crystal, space group, case, lab value, theory, remark, result
ordered Ge₀.₂₅Si₀.₇₅, P-4m2, -3% biaxial strain in the (100) plane, "Ge0.25Si0.75 (diamond-type random alloy, Fd-3m): highest zone-centre phonon 502 cm⁻¹ (film, 300 K, Raman scattering)", MACE-MPA-0 (machine-learned potential), without LO-TO splitting, highest-frequency Γ mode without LO–TO splitting 441 cm^-1
ordered Hf₀.₅Zr₀.₅N, C2/m, -, -, DFT (PBEsol), -, lattice parameter along the a axis 10.60 Å; b lattice parameter 3.193 Å; c lattice constant 5.553 Å; calculated density 10.69 g/cm³; mean distance to the closest neighbouring atom 2.244 Å; β (conventional cell) 100.1 °
LiO₄I, I4₁/a, -, -, DFT (PBE), -, second-order elastic constant C33 6.88 GPa; second-order elastic constant C44 11.19 GPa; Poisson's ratio (Hill) 0.224; polycrystalline longitudinal sound velocity 2.733 km s⁻¹; transverse acoustic velocity vT in polycrystalline form 1.630 km s⁻¹; elastic Debye temperature θD 218.1 K
lithium niobate-type ZnGeO₃, -, -, -, TPSS, -, formation energy from the elements -1.55 eV per atom